First-principles data

| Formula | Symmetry | Case | Functional | Remark | Result | measured |
|---|---|---|---|---|---|---|
| lithium copper chloride LiCuCl4 | #14 | - | strained cells' stresses (r²SCAN+U+rVV10) | - | longitudinal elastic modulus (AMSET input) 36 GPa | - |
| La2NiMnO6 | P21/c | - | r²SCAN+U | - | theoretical direct band gap 2.36 eV; bandgap calculated with spin–orbit coupling (SOC) 1.78 eV | band gap = 1.4 eV |
| intermetallic Mg2CuIn | #123 | - | DFT-PBEsol | - | average volume per atom 18.7 Å³ per atom | - |
| intermetallic DyRhGa5 | #123 | - | DFT (r2SCAN) | - | elastic shear modulus 53 GPa; E-modulus 134 GPa | - |
| Al6Tl4K4Si6O24ClF | #195 | temperature: 300 | hybrid DFT (HSE06) | - | c-axis κ_l at T = 300 K obtained by solving the BTE at the HSE06 level 1.23 W/m-K | - |
| lithium yttrium cadmium telluride LiYCd2Te4 | #164 | - | r²SCAN+rVV10 | - | elastic shear modulus 12 GPa; E-modulus 33 GPa | - |
| trirutile Ta2NiO6 | - | gap: HSE06, wavelength: 193, period: 100, width: 30, height: 150 | an index that was given by hand | with an index that was given by hand | polarization contrast ratio of the wire grid at a wavelength of 193 nm 49.1 dB; optical transmittance of the wire grid at a wavelength of 193 nm 28 %; Re(ñ) of the film at 193 nm 2.21; k_film(193 nm) 1.13 | - |
| ThRuC2 | Amm2 | - | r²SCAN+rVV10 | - | magnetic moment per atom 0.00 μB per atom | - |